DFT results

[CHGNet 0.3.0 (machine-learned potential)] Sr2CrReO6 [Fm-3m]: volume = 12.4 A^3/atom
[SevenNet-l3i5 (machine-learned potential)] HfZrO4 [P-4m2]: volume = 11.5 A^3/atom
[r²SCAN+rVV10] monoclinic Sn2ZrSiGe4 [Pm, No. 6]: volume = 26.9 A^3/atom
[GFN1-xTB (tight binding)] zinc-blende GaP [F-43m], +1% biaxial strain in the (110) plane: volume = 22.8 A^3/atom; vs lab value: unstrained GaP (F-43m): volume 20.24 Å³/atom (diffraction)
[PBEsol] Sr2ScNbO6 [P4/mmm]: volume = 13.2 A^3/atom
[r2SCAN] monoclinic ScInSiGeO7 [C2, No. 5], C2 ordering, 100% unlike pairs: volume = 12.3 A^3/atom
[optB88-vdW] Ni [Fm-3m]: volume = 10.8 A^3/atom; vs lab value: volume 10.94 Å³/atom (diffraction)
[PET-OMat-S (machine-learned potential)] monoclinic ordered SnS1.25Te0.75 [Cm, No. 8]: volume = 28.0 A^3/atom
[PBEsol] wurtzite lanthanum nitride: volume = 21.3 A^3/atom; vs lab value: LaN (Fm-3m): volume 18.50 Å³/atom (diffraction)
[PET-OMAD-S (machine-learned potential)] nitratine (NaNO3) [R-3c], +0.75% biaxial strain in the (0001) plane: volume = 12.6 A^3/atom; vs lab value: unstrained NaNO3 (R-3c): volume 12.69 Å³/atom (diffraction)
[PBE+D3(BJ)] hexagonal AlBAs2 [P-6m2, No. 187]: volume = 17.8 A^3/atom
[PBE] rhombohedral ordered Sc0.8Al0.2N [R-3m, No. 166], uniaxial [11-20] strain of -0.5%: volume = 10.9 A^3/atom
[r2SCAN] orthorhombic YSc4N5 [Immm, No. 71], (001) plane strained biaxially by +1.6%: volume = 12.4 A^3/atom
[r²SCAN+D3(BJ)-ATM] monoclinic NaMgGaO3 [C2/c, No. 15]: volume = 11.4 A^3/atom
[PBEsol] rocksalt germanium monosulfide: volume = 19.5 A^3/atom; vs lab value: GeS (Pnma): volume 20.48 Å³/atom (diffraction)
[PBE] orthorhombic MnCuPd2 [Pmmm, No. 47] (remark: not the ground state): volume = 14.3 A^3/atom
[revPBE] zinc-blende GaSb [F-43m]: volume = 30.7 A^3/atom
[AM05] w-boron nitride [P63mc, No. 186]: volume = 5.9 A^3/atom; vs lab value: BN (F-43m): volume 5.91 Å³/atom (diffraction)
[rSCAN] hexagonal AlN (aluminum nitride) [P63/mmc, No. 194], initial structure: P63/mmc: volume = 8.7 A^3/atom; vs lab value: AlN (P63mc): volume 10.43 Å³/atom (diffraction)
[rev-vdW-DF2] trigonal HfMoSe3Te [P3m1, No. 156]: volume = 23.5 A^3/atom
[MACE-MPA-0 (machine-learned potential)] cubic Cu2AgSn [Fm-3m, No. 225]: volume = 16.1 A^3/atom
[rVV10] tetragonal ZnSnS2 [P4/nmm, No. 129], at p = 2 GPa: volume = 23.1 A^3/atom
[PBEsol] tetragonal Ba2SbTaO6 [P4/mmm, No. 123], at p = 8 GPa: volume = 14.3 A^3/atom
[PBEsol] rhombohedral Li2BiNbO6 [R3, No. 146], (0001) plane strained biaxially by -0.5%: volume = 11.0 A^3/atom